Computed values

When Li2Sn3Br8 (space group C2/m) is calculated with HSEsol, the calculated bandgap is 3.01 eV.
When Bi₂GeTeO₈ (space group C2) is calculated with r2SCAN, the calculated bandgap is 2.93 eV.
We ran HSEsol on ScTh3N5 (space group P3m1) and found that its calculated bandgap is 2.04 eV.
We ran r2SCAN+rVV10 on Mg₈Se₂S₅Cl₂ (space group Immm) and found that its calculated bandgap is 3.17 eV.
When YScAl (space group I4/mmm) is calculated with r2SCAN, the calculated bandgap is 0.00 eV.
We ran HSE06 on Cs₂Rb₆K₆Si₄Te₃F₂₄ (space group R-3m) and found that its calculated bandgap is 3.00 eV.
When Hf₃CO₄ (space group R-3m) is calculated with DD-RSH-CAM with spin-orbit coupling, the calculated bandgap is 2.18 eV.
When Sc₂Te₃ (space group Immm) is calculated with r2SCAN+rVV10, the calculated bandgap is 0.24 eV.
When Hf₃CN₂ (space group Immm) is calculated with r2SCAN, the calculated bandgap is 0.00 eV.
When Sr₂Sc₂O₅ (space group Ima2) is calculated with HSE06, the calculated bandgap is 4.71 eV.
When ordered In₀.₂₅Al₀.₇₅P (space group P6₃mc) is calculated with evGW0, the calculated bandgap is 2.68 eV.
We ran HSEsol on Mg₁₁GaSe₈S₄ (space group P1) and found that its calculated bandgap is 1.72 eV.
We ran HSE06 on HfNH (space group Pnma) and found that its calculated bandgap is 1.88 eV.
We ran HSE06 on V14Mo14O76Se (space group R3) and found that its calculated bandgap is 1.48 eV.
We ran HSE06+D3 on Bi₂Se₃ (space group R-3m) and found that its calculated bandgap is 0.58 eV. As measured, it has a band gap of 0.27 eV (tetradymite, 298 K).
When V₁₃WS₂₆ (space group P-3) is calculated with HSE06, the calculated bandgap is 0.00 eV.
We ran r2SCAN on WOs3 (space group Pmmn) and found that its calculated bandgap is 0.00 eV.
We ran r2SCAN on Ca₃Mg₂WSi₂O₁₂ (space group I4₁/acd) and found that its calculated bandgap is 3.08 eV.
We ran r2SCAN on Yb₄Al₂Sb₂Se₃ (space group R-3m) and found that its calculated bandgap is 0.00 eV.
When Rb₂MgH₄ (space group Pnma) is calculated with HSE06, the calculated bandgap is 4.97 eV.
We ran HSE06 on Ca₃Ga₃TaSi₂O₁₄ (space group P321) and found that its calculated bandgap is 5.88 eV.
When MgSiO₃ ilmenite is calculated with HSE06, the calculated bandgap is 8.14 eV. In experiments on MgSiO3 (enstatite, Pbca), the band gap is 8.8 eV (300 K, normal-incidence specular reflectance).
We ran HSE06 on Sr8Zr6TaMoO24 (space group P-1) and found that its calculated bandgap is 1.73 eV.
When Ra₄Nb₆O₁₃ (space group I4/mmm) is calculated with PBEsol, the calculated bandgap is 0.00 eV.
When Na2ZnTiS4 (space group I-4) is calculated with HSE06, the calculated bandgap is 2.90 eV.
We ran HSE06 on MgCO₃ (space group Pnma) and found that its calculated bandgap is 6.51 eV.
We ran HSE06 on sulvanite-type Cu3TaSe4 (space group P-43m) and found that its calculated bandgap is 2.47 eV. Measurements on Cu3TaSe4 (P-43m) find a band gap of 2.36 eV (powder, optical measurement).
We ran G0W0 with spin-orbit coupling on As₂Te₃ (space group Cm) and found that its calculated bandgap is 0.56 eV. As measured, As2Te3 (C2/m) has a band gap of 1.0 eV (298 K).
We ran r2SCAN on La₁₂Pd₂₄Zn₈Ga (space group Pm-3m) and found that its calculated bandgap is 0.00 eV.
We ran HSE06 on NaAgGaAlO4 (space group Pc) and found that its calculated bandgap is 2.97 eV.
We ran r2SCAN+D4 on Ga6ThTe8 (space group P63/mmc) and found that its calculated bandgap is 0.87 eV.
When Hg₂SO₃F₄ (space group P2₁/c) is calculated with G0W0 with spin-orbit coupling, the calculated bandgap is 4.04 eV.